- SnHfSi₂O₈ (space group C2/m, no. 12): r2SCAN meta-GGA volume 10.0 Å³ per atom
- LaHg₃Al (space group I4mm, no. 107), (001) plane strained biaxially by +1%: HSEsol volume 23.6 Å³ per atom
- CuCdAs (space group P6₃mc, no. 186): HSE06 hybrid DFT volume 21.1 Å³ per atom
- CsBiTe₂ (space group R-3m, no. 166): DFT (PBEsol) volume 39.7 Å³ per atom
- ZrRuRhZn (space group Pmmm): SevenNet-l3i5 (machine-learned potential) volume 15.8 Å³ per atom
- Mg₄NbVAs₆ (space group Cm, no. 8): DFT (PBEsol) (remark: doubtful: it relaxed to a cell whose proportions differ from the given one's by over 8%) volume 22.6 Å³ per atom
- BaAu₂Te₂ (space group I4/mmm, no. 139): revTPSS volume 27.6 Å³ per atom
- Al2InP3 (space group P6322), -2.4% biaxial strain in the (10-10) plane: DFT (PBEsol) volume 17.2 Å³ per atom
- Li₂InO₂F (space group P-3m1, no. 164): LAK volume 10.3 Å³ per atom
- Ga₆Se₅S (space group P3m1, no. 156), under uniaxial strain of +2.4% in the [1-100] direction: HSE06+D3(BJ) volume 23.4 Å³ per atom
- ScCu₄Ga (space group F-43m, no. 216): PET-OMat-S (machine-learned potential) volume 14.0 Å³ per atom
- Cu₂CaGeTe₄ (space group I-42m, no. 121): PET-OMat-S+D3(BJ) (machine-learned potential) volume 29.4 Å³ per atom
- Hf₂PtSe₃Te₃ (space group Cm, no. 8), under uniaxial strain of -3% in the [010] direction: rVV10 volume 27.2 Å³ per atom
- Rb₃ScCl₆ (space group R-3, no. 148): r2SCAN meta-GGA volume 33.1 Å³ per atom [experiment: Rb3ScCl6 (Fm-3m): volume = 30.52 Å³/atom (293 K, diffraction)]
- BaSi2 (space group P6/mmm), -2% biaxial strain in the (11-20) plane: DFT (PBEsol) volume 23.7 Å³ per atom [experiment: unstrained BaSi2 (P6/mmm): volume = 26.87 Å³/atom (diffraction)]
- Zr₂PdAl₃ (space group R-3m, no. 166), under uniaxial strain of +3% in the [1-100] direction: DFT (PBEsol) volume 17.3 Å³ per atom
- ScCuZn₂ (space group Fm-3m, no. 225): PET-OMAD-S (machine-learned potential) volume 14.6 Å³ per atom
- Mg₂Cd₃HgS₆ (space group P3m1, no. 156): r2SCAN meta-GGA volume 24.6 Å³ per atom
- cadmium metaborate (CdB₂O₄) (space group Cccm, no. 66), under uniaxial strain of -0.8% in the [100] direction: r2SCAN+D3(BJ)-ATM volume 9.3 Å³ per atom
- Al₆AsP₂Sb₃ (space group C2/m, no. 12): BEEF-vdW volume 20.4 Å³ per atom
- ScPtNi₂ (space group P4/mmm, no. 123), external pressure of 10 GPa: r2SCAN meta-GGA volume 13.0 Å³ per atom
- Cd₄S₃Se (space group Pmm2, no. 25): DFT-LDA volume 24.5 Å³ per atom
- Ti₃MoSi₂ (space group Fmm2, no. 42): DFT (PBEsol) volume 14.8 Å³ per atom
- Ga₂Al₄N₅P (space group P3m1, no. 156), (11-20) plane strained biaxially by +0.75%: HSEsol+SOC volume 11.9 Å³ per atom